Simulation summary

| Compound | Space group | System | Theory | Remark | Result | expt. |
|---|---|---|---|---|---|---|
| hexagonal BeAl | P-6m2 | at 8 GPa | DFT (LDA) | - | a 2.619 Å; lattice parameter c 3.854 Å; mass density 2.612 g cm⁻³; average nearest-neighbour interatomic distance 2.449 Å; minimum first-shell coordination distance d_min of Be 2.449 Å; d_max from Be to its first coordination shell 2.619 Å | - |
| SnSi5Ge6 | Pm | - | DFT (r2SCAN) | - | volume per atom 22.5 A^3/atom | - |
| trigonal Sn3S4Se2 | P3m1 | - | HSE06@PBE | - | calculated E_g^dir 1.856 eV | - |
| cubic TiZn2 | Fd-3m | geometry optimized from trigonal R32 | DFT (PBEsol) | - | E_f -0.21 eV atom⁻¹ | - |
| orthorhombic CoAgCu2 | Pmm2 | -1.6% uniaxial strain parallel to [001] | AM05 | - | N(E) within ~0.2 eV of E_F 0.911 states/eV per atom; Fermi velocity averaged over the Fermi surface 2.864 10⁵ m/s; spin polarisation of the electronic states near the Fermi level -62.56 %; maximum atom-resolved spin moment 1.498 μ_B; E_strained − E_unstrained 1.661 meV/atom; uniaxial normal stress (compression negative) -2.494 GPa | - |
| orthorhombic ZrNbSi4 | Amm2 | - | PET-MAD-S 1.6 (machine-learned potential) | - | Voigt–Reuss–Hill shear modulus 86.22 GPa; E_VRH 214.7 GPa | - |
| trigonal Si2CGe | P3m1 | - | DFT (PBEsol) | - | volume per atom 14.9 A^3/atom | - |
| tetragonal Y2Se2Te | I-4m2 | - | PET-MAD-S 1.6+D3(BJ) (machine-learned potential) | - | volume per atom 33.6 A^3/atom | - |
| Ge2Si3 | Cm | at 3 GPa | hybrid DFT (HSE06) | - | calculated energy gap 1.08 eV | - |
| tetragonal SrBaPb2S6 | I-42m | at 3 GPa | DFT (PBEsol) | doubtful | N(E) within ~0.2 eV of E_F 0.097 states/eV per atom | - |
| GaAlAsSb | R3m | -3% biaxial strain in the (0001) plane | PET-MAD-S 1.6 (machine-learned potential) | - | E_strained − E_unstrained 20.02 meV/atom; direction-averaged in-plane stress σ_ip (positive for tension) -4.328 GPa | - |
| aluminium nitride | - | at 6 GPa | r2SCAN+D4 | - | volume per atom 10.0 A^3/atom | AlN (P63mc) at ambient pressure: volume 10.43 Å³/atom (diffraction) |
| orthorhombic disodium trisulfide | Cmc21 | - | PBE+D3(BJ) | - | E_f -0.89 eV atom⁻¹ | Na2S3 (phase not stated): formation enthalpy -103.4 kcal/mol, or -0.8968 eV/atom (298 K) |
| TiSn2SiO8 | P3m1 | at 3 GPa | DFT (PBEsol) | - | m_h* (harmonic average over directions) 3.061 m₀ | - |
| orthorhombic Rb2VPAs | Immm | at 3 GPa | DFT (PBEsol) | - | volume per atom 24.9 A^3/atom | - |
| Mg2CdZnO4 | Pm | - | DFT (PBEsol) | - | volume per atom 12.9 A^3/atom | - |
| tetragonal Fe2CoNi | P4/mmm | - | WC | - | N(E) within ~0.2 eV of E_F 1.217 states/eV per atom; spin polarisation of the electronic states near the Fermi level -74.33 %; maximum atom-resolved spin moment 2.734 μ_B | - |
| ZrMo3N4 | P-3m1 | - | DFT (PBEsol) | - | N(E) within ~0.4 eV of E_F 0.392 states/eV per atom | - |
| rhombohedral lead zirconate titanate 50/50 | R3m | - | DFT (r2SCAN) | - | calculated E_g^dir 3.167 eV | - |
| tetragonal HgPbSe2 | P4/mmm | in the unit cell of HgPbS2 | DFT (PBEsol) | - | N(E) within ~0.2 eV of E_F 0.232 states/eV per atom; Fermi velocity averaged over the Fermi surface 8.039 10⁵ m/s | - |
| In2SeS | Pmn21 | +0.8% biaxial strain in the (001) plane | DFT (r2SCAN) | - | a 4.083 Å; length of lattice vector b 4.848 Å; lattice parameter c 10.81 Å; mass density 5.285 g cm⁻³; average nearest-neighbour interatomic distance 2.568 Å; minimum first-shell coordination distance d_min of Se 2.641 Å | - |
| otavite (cadmium(II) carbonate) | - | - | DFT (PBE) | - | volume per atom 12.1 A^3/atom | volume 11.39 Å³/atom (diffraction) |
| tetragonal GdSeS | P4/nmm | [100], [001] shear strain component = +3.38% | DFT (PBE) | doubtful | N(E) within ~0.2 eV of E_F 0.349 states/eV per atom; spin polarisation of the electronic states near the Fermi level -50.42 % | - |
| tetragonal HfZr2CN2 | I4mm | - | MACE-MPA-0 (machine-learned potential) | - | Voigt–Reuss–Hill shear modulus 165.0 GPa; E_VRH 408.9 GPa; elastic tensor component C11 472.1 GPa; elastic tensor component C12 169.0 GPa; elastic tensor component C13 134.2 GPa; elastic tensor component C33 533.4 GPa | - |